DFT results

DFT-PBE gives cubic CsI (-1.2% biaxial strain in the (110) plane) a ΔE vs. the undeformed cell of 0.925 meV atom⁻¹ and an average in-plane stress (σ$_{xx}$ + σ$_{yy}$)/2 (tensile > 0) of -0.242 GPa.

DFT-PBE gives tetragonal ZrPbO$_3$ (space group P4mm) a volume per atom of 15.0 Å³/atom. Experimentally, ZrPbO3 (Pbam) has a volume of 14.25 Å³/atom (300 K, diffraction).

DFT-PBE gives trigonal BiCuO$_2$ (space group P3m1) (at 8 GPa) (remark: doubtful) a reciprocal of the direction-averaged inverse hole effective mass of 1.766 m_0.

DFT (LDA) predicts that Sb2SeTe2 (space group R3m) (remark: doubtful: it includes the strain energy of another functional's geometry) has an enthalpy of formation of -0.15 eV atom⁻¹.

DFT-PBEsol gives SrSnMoO6 (space group P312) a volume per atom of 14.4 Å³/atom.

DFT (LDA) gives a freestanding sheet of ordered GeS$_{0.5}$Se$_{0.5}$ (+4% uniaxial strain along a shortest lattice vector, other dimensions held) an electron affinity of 3.76 eV.

hybrid DFT (HSE06) predicts that Li3VO4 (space group Pmn21) (at 3 GPa) has a calculated E$_g$ (direct) of 5.742 eV. In the lab, Li3VO4 (Pmn21) at ambient pressure shows an optical gap of 3.87 eV (single crystal, UV-visible transmission edge).

DFT (r2SCAN) gives orthorhombic VCsO$_2$F$_2$ (space group Pnma) a total magnetic moment per atom of 0.00 μB/atom.

DFT-PBE predicts that Cs2TeSe2 (space group Cmc21) (+0.8% uniaxial strain along [010]) has a CBM effective mass of 0.54 m_0.

DFT (LDA) gives VC (space group P-6m2) (+1% biaxial strain in the (0001) plane) a DOS near E$_F$ (about ±0.2 eV) of 1.128 states/eV per atom, an average Fermi velocity of 2.463 10⁵ m/s, a maximum atom-resolved spin moment of 0.000 μB, a ΔE vs. the undeformed cell of 3.042 meV atom⁻¹ and an average in-plane stress (σ$_{xx}$ + σ$_{yy}$)/2 (tensile > 0) of 5.654 GPa.

HSEsol predicts that monoclinic CrTiHf$_2$N$_4$ (space group P2/m) has a total magnetic moment per atom of 0.00 μB/atom.

MS2 predicts that tetragonal BVO$_4$ (space group I-4) (at 4 GPa) has a calculated E$_g$ (direct) of 3.393 eV.